With DFT (r2SCAN), we obtain for CaGa2P2 in P6_3/mmc a formation energy of -0.81 eV/atom.

Calculations on ScZrCuZn in P4mm with DFT (r2SCAN) yield a formation energy of -0.26 eV/atom.

Calculations on CdTaS2 in P6_3/mmc with r2SCAN+rVV10 yield a formation energy of -0.94 eV/atom.

With DFT (r2SCAN), we obtain for YbMgGa in P-62m a formation energy of -0.46 eV/atom.

Calculations on rock salt strontia with hybrid DFT (HSE06) yield a formation energy of -2.76 eV/atom. In the lab, it shows a formation enthalpy of -592 kJ/mol (NaCl type, 298 K).

With r2SCAN+rVV10, we obtain for CdSbO2Br in P2_1/m a formation energy of -1.34 eV/atom.

Calculations on LiRuIn2 in Fm-3m with DFT (r2SCAN) yield a formation energy of -0.21 eV/atom.

With DFT (r2SCAN), we obtain for LaBr3(ClO2)2 in C2/m a formation energy of -0.82 eV/atom.

With DFT (r2SCAN), we obtain for scandium monoantimonide (ScSb) in P6_3/mmc a formation energy of -1.12 eV/atom. Measurements on ScSb (Fm-3m) find a formation enthalpy of -224 kJ/mol (298 K, direct synthesis calorimetry).

Calculations on NaGeAs in P6_3mc with r2SCAN+rVV10 yield a formation energy of -0.35 eV/atom.

With DFT (PBE), we obtain for Zr2TcAg in Fm-3m a formation energy of -0.19 eV/atom.

With DFT (r2SCAN), we obtain for NaLiSn2Cl6 in R3 a formation energy of -1.51 eV/atom.